First-principles data

Q: What does RPBE give for the (110) surface of rock-salt PbSe (Fm-3m) (10.7 Å film)?
A: The electron affinity is 4.17 eV.
When PbSe (Fm-3m) is measured, the electron affinity is 4.2 eV.

Q: What does GFN1-xTB (tight binding) give for monoclinic SnSi5Ge6 (Cm, monoclinic)?
A: The calculated band gap is 0.31 eV.

Q: What does DFT-PBEsol give for orthorhombic ZnCdTe2 (Pmc21, orthorhombic)?
A: The energy of mixing from CdTe and ZnTe in the P63mc structure is 6.813 meV/atom.

Task: estimate the MACE-MPA-0+D3(BJ) (machine-learned potential) result for orthorhombic RbKCu2O4 (Amm2, orthorhombic) (remark: doubtful: it relaxed to a cell whose proportions differ from the given one's by over 8%).
Answer: shear modulus (Hill average) 16.89 GPa, Young's modulus (Hill average) 44.29 GPa, Poisson's ratio (Hill average) 0.311, longitudinal speed of sound in a polycrystal 4.123 km/s, transverse speed of sound in a polycrystal 2.160 km/s and elastic Debye temperature 274.0 K

Q: What does PBE+D3(BJ) give for a sheet of InGaSe2 (P3m1) (1 layer)?
A: The energy of formation is -0.44 eV/atom.

Q: What does revPBE give for the (110) surface of NiSi2 (Fm-3m) (17.3 Å film) (remark: doubtful: it includes the strain energy of another functional's geometry)?
A: The surface energy is 1.04 J/m2.

Q: What does WC give for the (001) surface of GeSiN2O (P21) (19.2 Å film) (remark: doubtful: it includes the strain energy of another functional's geometry)?
A: The surface energy is 1.57 J/m2.

Q: What does DFT (LDA) give for trigonal CaAl2Si2 (P-3m1, trigonal)?
A: The density of states within about 0.2 eV of the Fermi level is 0.134 states/eV per atom.

Q: What does DFT-PBEsol give for monoclinic KAgSb2S4 (C2, monoclinic)?
A: The mean electron mass is 0.32 m_e.

Q: What does HSE06@PBE give for a 2D form of rhombohedral GeBiSbTe4 (R3m, rhombohedral) (1 layer) (remark: doubtful)?
A: The electron affinity is 3.98 eV.

Task: estimate the EAM (force field) result for Co3AlFe2 (P-3m1).
Answer: shear modulus (Hill average) 65.85 GPa, Young's modulus (Hill average) 174.2 GPa, highest zone-centre vibration of the computed cell 362.2 cm⁻¹, energy of mixing from CoAl and CoFe in the Pm-3m structure -81.75 meV/atom, Poisson's ratio (Hill average) 0.322 and longitudinal speed of sound in a polycrystal 5.841 km/s

Task: estimate the DFT (LDA) result for the tetragonal MgC2(001) surface (I4/mmm, tetragonal) (14.1 Å film).
Answer: ionization energy 6.99 eV

Task: estimate the DFT-PBEsol result for orthorhombic TiNbSi2 (Cmmm, orthorhombic).
Answer: density of states within about 0.2 eV of the Fermi level 0.537 states/eV per atom and mean Fermi velocity 4.232 10⁵ m/s

Task: estimate the HSEsol result for the tetragonal SiS2(110) surface (I-42d, tetragonal) (7.8 Å film).
Answer: electron affinity 4.16 eV

Q: What does DFT-PBE give for a neutral Ga-on-In antisite (next to 4 As) in tetragonal In3GaAs2Sb2 (P-4m2, tetragonal) (32-atom cell, from the pure elements)?
A: The defect formation energy is -0.01 eV.

Q: What does DFT-PBE give for a sheet of TaTe2 (R-3m) (2 layers)?
A: The density of states within about 0.2 eV of the Fermi level is 0.609 states/eV per atom.

Task: estimate the DFT (LDA) result for a 2D form of C (under +3.2% of biaxial strain in its plane) (remark: doubtful).
Answer: work function 4.80 eV

Task: estimate the DFT-PBEsol result for a neutral vacant Zr site in hexagonal HfZr (P-6m2, hexagonal) (36-atom cell, Zr-rich).
Answer: defect formation energy 2.18 eV

Task: estimate the DFT-PBEsol result for the trigonal MgSn2Br6(10-10) surface (P-31m, trigonal) (6.2 Å film).
Answer: electron affinity 3.74 eV

Task: estimate the PET-MAD-S 1.6 (machine-learned potential) result for the rhombohedral VTaC2(11-20) surface (R-3m, rhombohedral) (4.6 Å film).
Answer: surface energy 3.77 J/m2

Task: estimate the HSE06@PBE result for a 2D form of β-GaSe (1 layer).
Answer: ionization energy 6.30 eV
In the lab, GaSe (P-6m2) shows an ionisation energy of 5.4 eV (ultraviolet photoemission in ultrahigh vacuum).

Q: What does DFT-PBE give for the monoclinic Sb4SeTe5(010) surface (Cm, monoclinic) (4.2 Å film)?
A: The ionization energy is 5.01 eV.

Task: estimate the hybrid DFT (HSE06) result for a neutral vacant N site (next to 3 Si) in tetragonal GeSi5N8 (I-4, tetragonal) (28-atom cell).
Answer: calculated widest gap near the Fermi level 2.033 eV and calculated gap between filled and empty levels 0.000 eV

Q: What does DFT-PBEsol give for a 2D form of Zr8S8Te5Se3?
A: The calculated band gap is 0.00 eV.